Computed values

Crystal, Space group, measured, Theory, Volume [Å³ per atom]
tetragonal U₃Si, -, volume 19.77 Å³/atom (diffraction), revPBE+D3, 18
D022 VPt3, I4/mmm, volume 14.36 Å³/atom (diffraction), SCAN, 14
Na2MnGe2Se6, I4/mcm, "volume 26.19 Å³/atom (153 K, diffraction)", r2SCAN+rVV10, 26
SbAs, #160, SbAs (R-3m): volume 25.35 Å³/atom (diffraction), vdW-DF-cx, 25
Na₂Ti₆O₁₃, #12, volume 12.20 Å³/atom (diffraction), rVV10, 13
L12 Mn3Ir, Pm-3m, -, optB88-vdW, 12
chalcopyrite AgGaSe₂, -, volume 24.42 Å³/atom (diffraction), r2SCAN+rVV10, 24
cubic SrTiO3, Pm-3m, volume 11.91 Å³/atom (diffraction), revPBE+D3, 12
γ-CuBr, F-43m, volume 23.03 Å³/atom (diffraction), r2SCAN0, 23
B1 LaP, -, volume 27.34 Å³/atom (diffraction), HSE06, 28
LaNi₁₂B₆, #36, volume 10.37 Å³/atom (diffraction), PBE, 10
berthierite (FeSb₂S₄), -, volume 21.65 Å³/atom (diffraction), LDA, 18
rhodochrosite (MnCO3), R-3c, "volume 10.29 Å³/atom (295 K, diffraction)", RPBE, 11
CsErZnSe₃, #63, "volume 29.45 Å³/atom (153 K, diffraction)", PBE0, 30
α-SrAl₂O₄, -, volume 13.71 Å³/atom (diffraction), optB88-vdW, 14
CoP₃ skutterudite, -, volume 14.33 Å³/atom (diffraction), "PET-OMat (a learned potential that was trained on PBE), at its own relaxed structure and not DFT's", 14